VCoSi in F4̄3m, cubic was studied in HSE, where its computed band gap equals 1.4 eV.

HfZrSiGe in Pm (+1% biaxial strain in the (001) plane) was studied in LAK, where its density of states within about 0.2 eV of the Fermi level equals 0.286 states/eV per atom.

Measurements on Zr (P63/mmc) find a volume of 23.28 Å³/atom (diffraction). alpha-zirconium was studied in GGA-PBE, where its volume equals 23 Å³/atom.

Within MACE-MPA-0 (machine-learned potential), Ti₃Pt₃GeSi₂ in P6̄, hexagonal is found to have a lowest optical phonon at the zone centre (negative if imaginary) of 60.40 cm⁻¹.